Computed values

Within PBE, Na$_{2}$SO [P31m, trigonal] is found to have a volume of 18 Å^3/atom. In$_{4}$P$_{2}$NSb [R3m, rhombohedral] was studied in LDA, where its volume equals 24 Å^3/atom. Within PBEsol, ordered HgS$_{0.5}$Se$_{0.5}$ [P3m1, trigonal] is found to have a volume of 27 Å^3/atom. Within PBEsol, PtMg$_{2}$ [P6$_{2}$22, hexagonal] (-2% isotropic strain within the (10$\bar{1}$0) plane) is found to have a volume of 18 Å^3/atom. PbGeO$_{4}$ [Cmmm, orthorhombic] was studied in SCAN, where its volume equals 12 Å^3/atom. Experimentally, SnO2 (P42/mnm) has a volume of 11.91 Å³/atom (diffraction). rutile tin dioxide was studied in PET-OMat-S (machine-learned potential), where its volume equals 13 Å^3/atom. CoLi$_{8}$Se$_{6}$ [P6$_{3}$cm, hexagonal] was studied in PBE (remark: not the ground state), where its volume equals 21 Å^3/atom. Within PBEsol, ZrNiSi2 [Pmn21] (-0.5% biaxial strain in the (010) plane) is found to have a volume of 14 Å^3/atom.